{"formula": "B2 HoZn", "xc": "r²SCAN", "remark": "4f moments left out", "net magnetic moment μ [μB per atom]": 0.00, "observed": "saturation moment per atom = 4.22 μB (CsCl-structure, 4.2 K)"}
{"formula": "enargite AsCu3S4", "xc": "HSE", "calculated VBM–CBM gap [eV]": 1.34, "observed": "band gap = 1.24 eV"}